{"formula": "SrZn₃Ga", "sg": "No. 107", "xc": "PET-OMAD-S (machine-learned potential)", "elastic constant C44 [GPa]": 33.20, "Poisson's ratio (Voigt–Reuss–Hill average)": 0.269, "polycrystalline longitudinal elastic wave velocity vl [km/s]": 3.964, "vt (polycrystal) [km/s]": 2.229, "θD from elastic constants [K]": 274.0}
{"formula": "BaGaBO₄", "sg": "No. 62", "case": "lattice parameters set to PbGaBO₄ values", "xc": "r2SCAN", "hole effective mass (harmonic mean over directions) [mₑ]": 2.341}
{"formula": "RuIn₃", "sg": "No. 136", "case": "-1.5% (110) biaxial strain", "xc": "PET-MAD-S 1.6+D3(BJ) (machine-learned potential)", "mean atomic volume [Å3/atom]": 21.5}
{"formula": "V₈Zn", "sg": "No. 139", "xc": "PET-OMat-S (machine-learned potential)", "mean atomic volume [Å3/atom]": 13.6}
{"formula": "Lu₃Bi₃Al₂N", "sg": "No. 42", "xc": "PBEsol", "lowest Γ-point phonon frequency excluding acoustic modes (imaginary reported as negative) [1/cm]": -91.37}
{"formula": "ZrTaV₄", "sg": "No. 119", "xc": "PBEsol+DMFT", "maximum PM-phase persistent d-shell moment [μB]": 0.281, "instantaneous d-shell moment (maximum over sites) [μB]": 1.892, "QP mass enhancement": 1.205}
{"formula": "GeSe", "sg": "No. 194", "case": "under 2 GPa", "expt.": "GeSe (Pnma) at ambient pressure: bulk modulus 37.9 GPa", "xc": "LDA", "bulk modulus B0 [GPa]": 72}
{"formula": "NbTa₂Fe₃", "sg": "No. 123", "xc": "PBEsol", "mean atomic volume [Å3/atom]": 13.9}
{"formula": "C3H7PO2", "sg": "P-1", "case": "at 3 GPa", "xc": "MACE-MPA-0+D3(BJ) (machine-learned potential)", "mean atomic volume [Å3/atom]": 9.1}
{"formula": "Cs₂BaPb₂Te₄", "sg": "No. 12", "case": "sheared by +3.6% between the [001] and [010] axes", "xc": "HSE12", "calculated lowest direct band-gap energy E_dir [eV]": 1.599}
{"formula": "Sr₂ZrPt₃Sb₄", "sg": "No. 115", "xc": "CHGNet 0.3.0 (machine-learned potential)", "remark": "doubtful: it relaxed to a cell whose proportions differ from the given one's by over 8%", "mean atomic volume [Å3/atom]": 24.4}
{"formula": "MgTiO3", "sg": "I4/m", "expt.": "MgTiO3 (R-3): band gap 3.7 eV (298 K)", "xc": "HSE06", "calculated lowest direct band-gap energy E_dir [eV]": 5.743}
{"formula": "AuRhGeS4", "sg": "Imma", "xc": "MACE-MPA-0 (machine-learned potential)", "remark": "without LO-TO splitting", "ω_max(Γ) [1/cm]": 366}
{"formula": "CaCu₂Se₂", "sg": "No. 164", "case": "lattice parameters set to CaCu₂S₂ values", "xc": "HSE06", "electron effective mass m* [mₑ]": 0.18}
{"formula": "Sr₂Cu₂MgO₂Se₂", "sg": "No. 139", "xc": "TASK", "calculated bandgap [eV]": 2.45}
{"formula": "WMnFeAl", "sg": "F-43m", "xc": "PBEsol", "lowest Γ-point phonon frequency excluding acoustic modes (imaginary reported as negative) [1/cm]": 188.1}
{"formula": "Ba₂Ir₃O₈", "sg": "No. 12", "case": "+1.2% (001) biaxial strain", "xc": "PBEsol", "mean atomic volume [Å3/atom]": 15.1}
{"formula": "Y₄Rh₂Co₂BC", "sg": "No. 139", "xc": "HSE06", "calculated bandgap [eV]": 0.00}
{"formula": "LuTeSe₂O", "sg": "No. 129", "xc": "MACE-MPA-0 (machine-learned potential)", "E_form [eV/atom]": -1.54}
{"formula": "InBi", "sg": "No. 187", "xc": "rev-vdW-DF2", "DOS near EF (about ±0.2 eV) [states/eV per atom]": 0.570, "average band velocity magnitude at EF [10⁵ m/s]": 9.269}
{"formula": "TiV3O8", "sg": "Pm", "case": "+1.2% shear strain between [100] and [010]", "xc": "r2SCAN", "highest spin moment of any atom [μB]": 1.082, "energy relative to the unstrained structure [meV atom⁻¹]": 0.225, "shear stress component [GPa]": 0.260}
{"formula": "GaAlPAs", "sg": "Pmm2", "case": "at 6 GPa", "xc": "PBEsol", "calculated bandgap [eV]": 0.97}
{"formula": "Sc₂Ir₃Pb₂", "sg": "No. 160", "case": "lattice parameters set to Sc₂Ir₃Sn₂ values", "xc": "HSE06", "DOS near EF (about ±0.2 eV) [states/eV per atom]": 0.250}
{"formula": "Zr₃NbAl₂C₂", "sg": "No. 156", "xc": "r2SCAN", "elastic constant C33 [GPa]": 246.7, "elastic constant C44 [GPa]": 109.9, "Poisson's ratio (Voigt–Reuss–Hill average)": 0.211, "polycrystalline longitudinal elastic wave velocity vl [km/s]": 7.066, "vt (polycrystal) [km/s]": 4.274, "θD from elastic constants [K]": 551.6}
{"formula": "InN", "sg": "F-43m", "expt.": "InN (P63mc): volume 15.39 Å³/atom (diffraction)", "xc": "PBEsol", "mean atomic volume [Å3/atom]": 15.5}
{"formula": "Tl₃AsO₄", "sg": "No. 218", "xc": "SevenNet-0 (machine-learned potential)", "remark": "without LO-TO splitting", "ω_max(Γ) [1/cm]": 729}
{"formula": "Ba2NbIrO6", "sg": "Fm-3m", "xc": "PBEsol", "remark": "doubtful", "electron effective mass m* [mₑ]": 0.38}
{"formula": "Sn₃Si₄C₃", "sg": "No. 160", "xc": "revTPSS", "remark": "doubtful", "DOS near EF (about ±0.2 eV) [states/eV per atom]": 0.192}
{"formula": "Sn₄SiGe₃", "sg": "No. 160", "case": "under uniaxial strain of -0.75% in the [0001] direction", "xc": "GFN1-xTB (tight binding)", "energy relative to the unstrained structure [meV atom⁻¹]": 0.473, "σ_uniaxial (tensile > 0) [GPa]": -0.548}
{"formula": "Ga2TeS", "sg": "P-6m2", "case": "P3m1 order with 0% unlike pairs", "xc": "B3PW91", "remark": "doubtful: it includes the strain energy of another functional's geometry", "total energy minus that of the P3̄m1 configuration in which 0% of pairs are unlike [meV atom⁻¹]": -0.159}
{"formula": "Pt₇Al", "sg": "No. 225", "xc": "SG4", "DOS near EF (about ±0.2 eV) [states/eV per atom]": 1.163}
{"formula": "Sn4Cd2S3Te3", "sg": "Pm", "case": "on the lattice of Sn4Ge2S3Te3", "xc": "PBEsol", "⟨dNN⟩ [Å]": 2.825, "avg. NN distance at the Cd site (6 neighbors) [Å]": 2.900}